When a (100) film of MnCoSn4 (about 10 Å thick, with Pb for the outermost Sn) is calculated with PBEsol, the work function is 3.9 eV.

We ran r2SCAN on the Au_{Zr} defect in pyrochlore-type lanthanum zirconate (substituted fraction x = 1/8) and found that its lattice constant a is 10.81 Å, its mean distance from the doped site to its 6 nearest neighbours is 2.123 Å and its change in volume per atom is -0.117 %.

When TiCu₃(101̄0) surface (P6₃/mmc) (9.2 Å thin film) is calculated with HSE06 (remark: doubtful: it includes the strain energy of another functional's geometry), the surface energy is 1.6 J/m2.

When PdAu₈(110) surface (I4/mmm) (18.2 Å thin film) is calculated with WC (remark: doubtful: it includes the strain energy of another functional's geometry), the surface energy is 1.4 J/m2.

We ran HSE06 on the Ga_{In}× defect in ordered In₀.₂₅Ga₀.₇₅N (P4̄m2) (32-site supercell) and found that its calculated widest gap near the Fermi level is 2.127 eV and its calculated gap between filled and empty levels is 2.127 eV. When In0.25Ga0.75N (alloy, P63mc) is measured, the band gap is 2.55 eV (film, 105 nm, 295 K, optical transmission).

We ran AM05 on the Zr_{Ta} defect in TaW₆Mo (P4/mmm) (substituted fraction x = 1/4) and found that its density of states within about 0.4 eV of the Fermi level is 0.422 states/eV per atom.

When the Srᵢ× defect in SrLaAs₂O₈ (I4̄) (pure-element reservoirs, 24-atom supercell) is calculated with r2SCAN, the formation energy is -5.1 eV.

When the In_{Sn} defect in AuCu₄Sn (F4̄3m) (substituted fraction x = 1/4) is calculated with r2SCAN (remark: doubtful), the substitution energy is -0.4 eV.

We ran r2SCAN on Y₃CuGa₂Al₃(101̄0) surface (P6̄2m) (17.9 Å thin film) and found that its work function is 3.2 eV.

When ordered Cs₀.₇₅Rb₀.₂₅MgP (I4mm) is calculated with HSE06, the formation energy is -0.7 eV/atom.

We ran rVV10 on a 2D sheet of Bi₂Sb₃GaTe₉ (Cm) (2-layer slab) and found that its cleavage energy is 0.5 J/m2.

We ran PBEsol on the S_{As} defect in ordered InP₀.₇₅As₀.₂₅ (Pmm2) (substituted fraction x = 1/4) and found that its calculated widest gap near the Fermi level is 0.263 eV and its calculated gap between filled and empty levels is 0.000 eV.

We ran LDA on the (100) surface of Sc2AlSi2 (P4/mbm) (19.6 Å film) (remark: doubtful: it includes the strain energy of another functional's geometry) and found that its surface energy is 1.7 J/m2.

When the Co_{Mn} defect in ordered Zr₀.₅Ti₁.₅Mn (P4/mmm) (25% Co-doped) is calculated with optB88-vdW, the density of states within about 0.4 eV of the Fermi level is 1.034 states/eV per atom.

We ran r2SCAN on ordered Cs₀.₅Li₀.₅Cl(001) surface (P4/nmm) (9.4 Å thin film) and found that its surface energy is 0.1 J/m2.

We ran r2SCAN on Hf₃Ta₄NbC₈ (P2/m) and found that its density of states within about 0.4 eV of the Fermi level is 0.263 states/eV per atom.

We ran MACE-MPA-0 (machine-learned potential) on Co₂Pt₃Mn₄ (C2/m) and found that its elastic Debye temperature is 328.7 K.

We ran PBEsol on K₂Pd₂CoS₄ (Fmmm) and found that its formation energy is -0.7 eV/atom.

We ran HSE12 on a neutral Hf vacancy (site 3 of 3) in a sheet of Hf2SSe3 (36-atom cell) (remark: doubtful) and found that its ionization potential is 6.3 eV.

When LaPdIn (P6̄2m) is calculated with PET-OMat-S (machine-learned potential), the volume is 25 Å³/atom.

We ran r2SCAN on the As_{Si} defect (next to 4 Ir and 1 Si) in La₂Ir₃RhSi₄ (C222) (substituted fraction x = 1/12) and found that its density of states within about 0.4 eV of the Fermi level is 0.383 states/eV per atom.

When Cu₃Si₂ (R3̄m) is calculated with r2SCAN, the formation energy is 0.1 eV/atom.

When zeta-Ti₄N₃ is calculated with PBEsol (remark: doubtful: the average over energy may be far from the value at the Fermi level itself, and can even change the other way), the density of states within about 0.4 eV of the Fermi level is 0.475 states/eV per atom.

We ran LDA on ordered PbS₀.₂Te₀.₈ (C2/m) (remark: doubtful) and found that its electron effective mass is 0.12 m_e.